Calculations on Nb2CrCo3 [P63/mmc] with r2SCAN meta-GGA yield a computed band gap of 0.00 eV.
Calculations on Ti3C2Ge MAX phase ((0001) plane strained biaxially by +1.2%) with PET-OMAD-S (machine-learned potential) yield an energy relative to the unstrained cell of 3.884 meV/atom and a mean in-plane stress, positive in tension of 4.251 GPa.
With HSE06 hybrid DFT, we obtain for VTaO4 [P-4m2] (at p = 4.5 GPa) a net moment of 0.33 μB/atom.
Calculations on TaWS3Te [P3m1] with DFT-LDA yield a density of states within about 0.2 eV of the Fermi level of 0.449 states/eV per atom.
With PET-OMat-S (machine-learned potential), we obtain for SnGe2Te3 [P1] (56% unlike-species pairs, P1 ordering) an energy of formation of -0.16 eV/atom.
With DFT (PBE), we obtain for ZrVMn [Imma] (+0.75% [010] uniaxial strain) a lattice constant a of 5.055 Å, a lattice constant b of 5.218 Å, a lattice constant c of 7.032 Å, a density of 7.060 g/cm³, a mean distance to the nearest neighbour of 2.651 Å and a shortest distance from Mn to its first shell of neighbours of 2.527 Å.
With SevenNet-0 (machine-learned potential), we obtain for NbN (niobium nitride) [I4_1md] a bulk modulus of 310 GPa. In experiments on NbN (hexagonal epsilon-NbN, P63/mmc), the bulk modulus is 373.3 GPa (ceramic, 300 K, ultrasonic interferometry).
With GFN1-xTB (tight binding), we obtain for wurtzite boron arsenide ((0001) plane strained biaxially by +2.4%) an energy relative to the unstrained cell of 18.25 meV/atom and a mean in-plane stress, positive in tension of 8.838 GPa.
With DFT (PBE), we obtain for LaBi3 [Pm-3m] a bulk modulus of 52 GPa.
Calculations on BiScO3 (bismuth scandate) [P4mm] with MACE-MPA-0 (machine-learned potential) yield a lowest optical phonon at the zone centre (negative if imaginary) of -109.3 cm⁻¹.
Calculations on In2SbAs [P-4m2] ((001) plane strained biaxially by +3%) with PET-OMAD-S (machine-learned potential) yield an energy relative to the unstrained cell of 9.564 meV/atom and a mean in-plane stress, positive in tension of 1.558 GPa.
Calculations on A15 trivanadium silicide with r2SCAN meta-GGA yield a density of states within about 0.2 eV of the Fermi level of 1.426 states/eV per atom.